Calculated properties

HSE06 gives In2GaBP4 in I-42m (on the lattice of In2GaBAs4) a theoretical energy band gap of 1.04 eV. LMBJ predicts that Cd1 Cl6 Cs1 Y1 in P312 (remark: doubtful) has an electron effective mass m* of 2.60 m_0. LDA predicts that VNb2Pt2S10 in P-3m1 has a total magnetic moment per atom of 0.07 Bohr magnetons per atom. r2SCAN gives As2 Ba1 Nb1 in R$\bar{3}$m a density of states N(E) averaged over approximately E$_{F}$ ± 0.2 eV of 0.659 states/eV per atom and a Fermi-surface average of v$_{F}$ of 3.410 10⁵ m/s. rev-vdW-DF2 gives AlB3N3P in P-6m2 a formation enthalpy of 1.39 eV atom⁻¹. r2SCAN predicts that HfGeSi2O8 in Pm has an average volume per atom of 9.3 Å³/atom. PET-OMat-S (machine-learned potential) predicts that Ca1 La1 Pt2 Si4 in Amm2 has a formation enthalpy of -0.92 eV atom⁻¹. r2SCAN gives NaCl-type GaTe (at 4 GPa) a unit-cell edge length a of 5.738 Å, a calculated density of 6.939 g/cc, an average nearest-neighbor distance ⟨d$_{NN}$⟩ of 2.869 Å, a minimum first-shell coordination distance d$_{min}$ of Ga of 2.869 Å, a largest Ga–ligand distance in the first coordination shell of 2.869 Å and a volume change of -6.153 %. Experiment gives GaTe (monoclinic, C2/m) at ambient pressure a density of 5.44 g/cm³. r2SCAN gives La2 O3 in Pnma an average volume per atom of 15.8 Å³/atom. Measurements on La2 O3 (Ia-3) find a volume of 18.62 Å³/atom (diffraction). LDA gives 2H-YCuO2 in P63/mmc (-1.5% biaxial strain in the (0001) plane) a theoretical energy band gap of 2.69 eV. In experiments on unstrained YCuO2 (phase not stated), the optical gap is 3.5 eV. r2SCAN predicts that WPd6Au2 in C2/m has a density of states N(E) averaged over approximately E$_{F}$ ± 0.2 eV of 0.739 states/eV per atom. PET-OMat-S (machine-learned potential) predicts that As2 Ga1 In5 Sb4 in Cm has a G$_{H}$ of 21.89 GPa, a VRH-averaged elastic modulus E of 55.80 GPa, a ν$_{H}$ of 0.274, an empirical-model Hv of 3.306 GPa, a polycrystalline longitudinal sound velocity of 3.622 km/s and a speed of sound (shear waves, polycrystal) of 2.019 km/s. mTASK predicts that C$_{8}$H$_{6}$N$_{2}$S$_{6}$ in P2$_{1}$/c (at 1 GPa) has a theoretical energy band gap of 0.93 eV. PBEsol predicts that Pt1 V7 in I4/mmm has a density of states N(E) averaged over approximately E$_{F}$ ± 0.2 eV of 0.722 states/eV per atom. PBEsol gives RbNaRuF6 in P312 a lowest zone-centre optic mode frequency (negative when imaginary) of 51.20 1/cm. r2SCAN predicts that Cd4 La3 in Immm (same cell size and shape as La$_{3}$Ga$_{4}$) has a theoretical energy band gap of 0.00 eV. rev-vdW-DF2 predicts that Hf2 Nb1 S10 Zr2 in P3m1 ((0001) biaxial strain, ε = -0.5%) has an average volume per atom of 21.5 Å³/atom. SevenNet-l3i5 (machine-learned potential) predicts that LiLaTi2O6 in R3 has a single-crystal elastic constant C11 of 207.9 GPa, a single-crystal elastic constant C12 of 98.89 GPa, a single-crystal elastic constant C13 of 58.74 GPa, a single-crystal elastic constant C33 of 186.3 GPa and a single-crystal elastic constant C44 of -11.57 GPa. r2SCAN predicts that Be1 S1 in P4$_{2}$/mnm has an average volume per atom of 15.1 Å³/atom. HSE06 gives Ba3 Fe1 O9 Sn2 in P$\bar{3}$m1 (at 10 GPa) a theoretical energy band gap of 0.00 eV. r2SCAN predicts that Cd2HfTiO6 in R3 (+3% uniaxial strain along [0001], other dimensions held) has an E$_{strained}$ − E$_{unstrained}$ of 6.449 meV atom⁻¹ and a σ$_{uniaxial}$ (tensile > 0) of 5.827 GPa. PBEsol gives Heusler MnCo$_{2}$Ge ((111) biaxial strain, ε = +2%) an average volume per atom of 11.6 Å³/atom. HSE06 predicts that Ag1 Ba2 O6 Sb1 in I4/m (ε_[001] = -2.4%, uniaxial) has a unit-cell edge length a of 5.620 Å, a unit cell dimension c of 9.081 Å, a calculated density of 6.951 g/cc, an average nearest-neighbor distance ⟨d$_{NN}$⟩ of 2.138 Å, a minimum first-shell coordination distance d$_{min}$ of Ag of 2.008 Å and a largest Ag–ligand distance in the first coordination shell of 2.008 Å. r2SCAN+D3(BJ) gives TiMo2S8 in P-3m1 a unit-cell edge length a of 7.052 Å, a unit cell dimension c of 6.004 Å, a calculated density of 3.187 g/cc, an average nearest-neighbor distance ⟨d$_{NN}$⟩ of 2.189 Å, a minimum first-shell coordination distance d$_{min}$ of Ti of 2.397 Å and a largest Ti–ligand distance in the first coordination shell of 2.397 Å. r2SCANh predicts that Cd1 O6 Sc2 Sn1 in R3 (ε_[0001] = -1%, uniaxial) has a theoretical energy band gap of 4.10 eV. r2SCAN predicts that HfMn2Ni9 in P4/mmm (+1.5% uniaxial strain along [100]) has a density of states N(E) averaged over approximately E$_{F}$ ± 0.4 eV of 0.596 states/eV per atom, a spin polarization near E$_{F}$ of -27.02 %, a largest single-site spin moment (m$_{max}$) of 3.706 μ_B, an E$_{strained}$ − E$_{unstrained}$ of 1.287 meV atom⁻¹ and a σ$_{uniaxial}$ (tensile > 0) of 2.373 GPa. PET-OMat-S (machine-learned potential) predicts that Al5 Cu3 Ru1 in I$\bar{4}$m2 (ε_[100] = -1.2%, uniaxial) has an average volume per atom of 15.7 Å³/atom. LDA gives Au5 Bi2 Co1 In2 in P3m1 (remark: doubtful) a density of states N(E) averaged over approximately E$_{F}$ ± 0.2 eV of 0.454 states/eV per atom. r2SCAN+D4 gives C$_{12}$H$_{6}$N$_{2}$O$_{2}$S in P2$_{1}$/c (at 2 GPa) an electron effective mass m* of 4.09 m_0. r2SCAN gives Ge1 La1 O6 Ta1 in P4$_{2}$nm a hole effective mass m$_{h}$* harmonically averaged over directions of 4.227 m_0. r2SCAN predicts that Ba2 Hf1 O4 in I4/mmm has an average volume per atom of 16.6 Å³/atom. r2SCAN+SOC predicts that L12 FePd$_{3}$ in Pm$\bar{3}$m (ferromagnetic) has a total magnetic moment per atom of 1.10 Bohr magnetons per atom. In the lab, FePd3 (Cu3Au type, Pm-3m) shows a saturation moment per atom of 1.09 μB (0 K, ordered state).